Simulation summary

According to anisotropic Eliashberg theory in PBEsol, orthorhombic SnThH in Cmcm has a superconducting transition temperature from anisotropic Eliashberg theory of 2.6 K. At the r2SCAN+rVV10 level, froodite (Bi$_{2}$Pd) shows a ρ of 11.56 g/cm^3, an E$_{hull}$ (compound itself excluded from the hull) of 8 meV/atom, an atomisation energy per atom of 3.39 eV/atom and a D(E$_{F}$) of 0.36 per eV per atom. Measurements on Bi2Pd (C2/m) find a density of 11.5 g/cm³ (froodite, synthetic, measured). At the DFT (PBEsol) level, PbInNi3S2 in R-3m, No. 166 shows a ρ of 8.09 g/cm^3 and a D(E$_{F}$) of 0.88 per eV per atom. According to r2SCAN meta-GGA, cubic AlCo$_{2}$Si in Fm$\bar{3}$m has a bulk modulus of 222 GPa. According to Boltzmann equation in PET-MAD, on a structure that the potential relaxed and DFT didn't, rhombohedral BaB$_{2}$O$_{4}$ in R$\bar{3}$c (temperature: 300) has a mean frequency-normalised phonon linewidth at 300 K from MLIP-based Boltzmann transport of 8.1 %. At the r2SCAN meta-GGA level, AuCd3 in Pm-3m shows a net spin moment of 0.00 Bohr magnetons per atom. According to HSE06+D3, trigonal Rb$_{6}$OSe$_{2}$ in P$\bar{3}$m1 has a computed E$_{g}$^dir of 2.87 eV, a ρ of 4.16 g/cm^3 and an E$_{hull}$ (compound itself excluded from the hull) of -20 meV/atom. According to r2SCAN+D4, hexagonal BN (remark: without LO-TO splitting) has a highest-frequency Γ mode without LO–TO splitting of 1374 cm^-1. Measurements on BN (P63/mmc) find a highest zone-centre phonon of 1367 cm⁻¹ (hexagonal, AA' stacking, infrared spectroscopy). At the r2SCAN meta-GGA level, KAgCl2 in Pmn21 shows a static k value of 7.4. At the r2SCAN meta-GGA level, tetragonal Al$_{2}$Ga$_{2}$Ca in I4/mmm shows an atomic volume of 19.7 A^3/atom. Measurements on Al2Ga2Ca (I4/mmm) find a volume of 20.16 Å³/atom (diffraction). According to r2SCAN meta-GGA, monoclinic MgK$_{2}$Cl$_{4}$ in P2$_{1}$ has a high-frequency dielectric constant of 2.27, a wavenumber of the lowest optical phonon at the Γ point of 47 cm^-1 and a maximum zone-center phonon frequency with LO-TO splitting of 413 cm^-1. According to r2SCAN meta-GGA, tetragonal AlZn$_{2}$NaTe$_{4}$ in I$\bar{4}$ has a net spin moment of 0.00 Bohr magnetons per atom.